Task: estimate the revPBE+D3 result for CuCa2O3 in Immm, orthorhombic.
Answer: atomic volume 12.3 Å^3/atom
When it is measured, the volume is 12.56 Å³/atom (diffraction).

Task: estimate the BEEF-vdW result for orthorhombic ZnSb.
Answer: atomic volume 26.1 Å^3/atom
As measured, it has a volume of 24.41 Å³/atom (diffraction).

Task: estimate the r2SCAN0 result for beta-FeSO4.
Answer: atomic volume 11.7 Å^3/atom
In the lab, it shows a volume of 11.81 Å³/atom (293 K, diffraction).

Q: What does BEEF-vdW give for pyrite-type MnTe2 in Pa-3, cubic?
A: The atomic volume is 28.4 Å^3/atom.
In the lab, it shows a volume of 27.89 Å³/atom (diffraction).

Q: What does HSE give for Ba4Ga4SnSe12 in P-421c?
A: The atomic volume is 29.7 Å^3/atom.
Experimentally, it has a volume of 28.69 Å³/atom (153 K, diffraction).

Q: What does r2SCAN+D4 give for SmPd2Al3 in P6/mmm?
A: The atomic volume is 17.6 Å^3/atom.
In experiments on it, the volume is 17.76 Å³/atom (diffraction).

Q: What does r²SCAN give for chalcopyrite GaCuTe2 in I-42d, tetragonal?
A: The atomic volume is 27.3 Å^3/atom.

Q: What does PBE+D3 give for A-type Ce2O3?
A: The atomic volume is 15.1 Å^3/atom.
Measurements on Ce2O3 (P321) find a volume of 15.80 Å³/atom (diffraction).

Task: estimate the optB86b-vdW result for hexagonal Fe2P.
Answer: atomic volume 10.9 Å^3/atom
In the lab, it shows a volume of 10.77 Å³/atom (diffraction).

Q: What does r2SCAN+D3 give for Nb?
A: The atomic volume is 17.7 Å^3/atom.
In the lab, Nb (Im-3m) shows a volume of 17.98 Å³/atom (diffraction).

Task: estimate the B3LYP result for vacancy-ordered double perovskite Rb2TeBr6 in Fm-3m, cubic.
Answer: atomic volume 39.7 Å^3/atom

Q: What does HSE06+D3 give for V2Ba3O8 in R-3m, rhombohedral?
A: The atomic volume is 15.3 Å^3/atom.
In the lab, V2Ba3O8 (R-3m) shows a volume of 15.79 Å³/atom (diffraction).

Task: estimate the rev-vdW-DF2 result for LiOH in P4/nmm, tetragonal.
Answer: atomic volume 9.0 Å^3/atom
Experimentally, it has a volume of 9.08 Å³/atom (diffraction).

Q: What does revPBE give for Mo4Y2O15 in P21/c, monoclinic?
A: The atomic volume is 17.7 Å^3/atom.
In experiments on it, the volume is 15.79 Å³/atom (293 K, diffraction).

Task: estimate the r2SCANh result for Nb3KO8 in Cmcm, orthorhombic.
Answer: atomic volume 15.0 Å^3/atom
As measured, it has a volume of 14.91 Å³/atom (diffraction).

Task: estimate the PBE0 result for alpha-Cd3P2 in P42/nmc, tetragonal.
Answer: atomic volume 23.9 Å^3/atom
Experiment gives Cd3P2 (Pn-3m) a volume of 22.25 Å³/atom (diffraction).